Computed values

r2SCAN+rVV10 predicts that LaZn5 in P6/mmm, no. 191 has a cell volume per atom of 17.6 Å^3/atom. Measurements on LaZn5 (P6/mmm) find a volume of 18.36 Å³/atom (296 K, diffraction).

the study of a defect (r2SCAN, against HSE06's band edges, with one trapped carrier's self-interaction removed) predicts that cadmium substituting for aluminum (CdAl) in w-aluminum nitride has a ΔHf of the defect at EF = E_VBM + Eg/2 in its most favorable growth limit of 2.85 eV.

r2SCAN+D4 gives ZnSb2Te4 in R-3m, no. 166 a shear elastic modulus of 8 GPa and a Young's modulus of 23 GPa.

HSE06 with spin-orbit coupling gives Ag2CdSiTe4 in I-4, no. 82 a difference between the direct and fundamental band gaps (HSE06+SOC) of 0.00 eV and a HSE06 band gap reduction due to spin-orbit coupling of 0.24 eV.

r2SCAN+rVV10 (on a learned potential's structures, which DFT didn't relax again where its forces were small, with any size correction from that potential's own relaxations) predicts that Pb2CdI6 in P-31m, no. 162 has a V_I hopping barrier E_mig for the easiest percolating pathway of 0.46 eV.

PBEsol gives LiYGe in P-62m, no. 189 an E_form of -0.77 eV atom⁻¹.

r2SCAN+rVV10 predicts that CsSbF6 (cesium hexafluoroantimonate) in R-3, no. 148 has a magnetic moment of 0.00 μB per atom.

r2SCANh predicts that Ga16Al16BiAs31 in Fmm2, no. 42 has a computed energy gap including spin-orbit interaction of 1.68 eV, a ρ of 4.61 g cm⁻³ and an energy above the lowest-energy combination of other phases of 14 meV atom⁻¹.

r2SCAN predicts that Ni3B in Pnma has a magnetic moment of 0.00 μB per atom.

r2SCAN gives Sr24Hf3GeO32 in Pm-3m, no. 221 a bulk modulus B of 95 GPa.

r2SCAN gives Ag3PS4 (silver thiophosphate) in Pmn2_1, no. 31 a ρ of 4.67 g cm⁻³, an energy above the lowest-energy combination of other phases of -21 meV atom⁻¹ and a cohesive energy of the solid of 3.23 eV atom⁻¹.

optB86b-vdW predicts that GaBr in Cmcm has a cell volume per atom of 27.2 Å^3/atom.

r2SCAN+rVV10 gives GdCuS2 in P21/c (remark: the magnetic order is undecided) a maximum atomic magnetic moment μ_max of 6.97 μ_B, a magnetic polarization J of 0.00 T and a ferromagnetic stabilization energy relative to the lowest competing magnetic order of -1 meV per magnetic atom.

r2SCAN gives Hf5TaC4 in C2/m a shear elastic modulus of 73 GPa and a Young's modulus of 196 GPa.

r2SCAN+rVV10 gives Sr2Cd2Bi3 in C2/m, no. 12 a shear elastic modulus of 20 GPa and a Young's modulus of 50 GPa.

r2SCAN gives a neutral oxygen vacancy defect (VO) in infinite-layer NdNiO2 (remark: 4f moments left out) a total magnetic moment change ΔM upon vacancy formation of 0.00 μ_B.